Computed values

Within DFT (LDA), tetragonal In2AsSb (P-4m2, No. 115) (remark: without LO-TO splitting) is found to have a highest zone-center phonon of 210 cm-1.

tetragonal CsCuTiN2 (P-4m2, No. 115) was studied in DFT (PBEsol), where its lattice constant a equals 3.589 Å, its lattice constant c equals 6.723 Å, its density equals 5.223 g/cm³ and its mean distance to the nearest neighbour equals 2.218 Å.

Within LAK, monoclinic Sc2InN3 (C2/m, No. 12) is found to have a calculated band gap of 1.61 eV.

Within GW (G0W0 from PBE), trigonal silver aluminum sulfide (P3m1, No. 156) (+2% uniaxial strain along [1-100], other dimensions held) is found to have a calculated band gap of 2.78 eV. In the lab, unstrained AgAlS2 (chalcopyrite, I-42d) shows a band gap of 3.13 eV.

Within DFT (LDA), tetragonal TaW2Cr2 (I4/mmm, No. 139) is found to have a volume of 14.1 Å³/atom.

Within GLLB-SC, Ga6P5As (P-4m2) (+1% uniaxial strain along [100], other dimensions held) is found to have an electron effective mass of 0.32 m_e.

hexagonal NbSTe (P-6m2, No. 187) (P-6m2 order with 5% unlike pairs) was studied in rev-vdW-DF2 (remark: doubtful: it includes the strain energy of another functional's geometry), where its formation energy equals -0.74 eV/atom.

WMoSTe2Se (Pmn21) (+1.2% biaxial strain in the (010) plane) was studied in PBE+D3(BJ), where its hole mass (harmonic mean over directions) equals 1.006 m_e, its energy relative to the unstrained cell equals 3.461 meV/atom and its mean in-plane stress, positive in tension equals 2.279 GPa.

Within DFT (PBEsol), tetragonal ZrTiN2 (P4/mmm, No. 123) (+3% uniaxial strain along [001], other dimensions held) is found to have a density of states within about 0.2 eV of the Fermi level of 0.446 states/eV per atom and a mean Fermi velocity of 6.938 10⁵ m/s.

Within LAK, orthorhombic CoFe (Cmmm, No. 65) (remark: doubtful: it includes the strain energy of another functional's geometry) is found to have an energy relative to the CuPt type structure of -183.6 meV/atom.

CoRuAl2 (P4/mmm) (-3% uniaxial strain along [001]) was studied in DFT (PBEsol), where its lowest optical phonon at the zone centre (negative if imaginary) equals 184.3 cm⁻¹.

tetragonal lithium metaborate (I-42d, No. 122) (-0.5% uniaxial strain along [001]) was studied in HSE06@PBE, where its calculated smallest direct gap equals 9.285 eV. Experiment gives unstrained LiBO2 (P21/c) an optical gap of 7.56 eV (vacuum-UV transmission cutoff).

Within DFT (PBEsol), LiNbCl6 (R-3) is found to have a volume of 23.3 Å³/atom.

Within DFT (r2SCAN), tetragonal MoGeSi (I4mm, No. 107) (-2% biaxial strain in the (001) plane) is found to have a density of states within about 0.2 eV of the Fermi level of 0.105 states/eV per atom.

double perovskite barium yttrium tantalate (Fm-3m, No. 225) was studied in DFT (PBEsol) (remark: doubtful), where its static dielectric constant equals 62.0. Experimentally, Ba2YTaO6 (Fm-3m) has a static permittivity of 37.3 (ceramic, microwave frequency).

Within DFT (PBEsol), cubic BaF2 (Fm-3m) is found to have a volume of 19.2 Å³/atom. When BaF2 (Fm-3m) is measured, the volume is 19.86 Å³/atom (diffraction).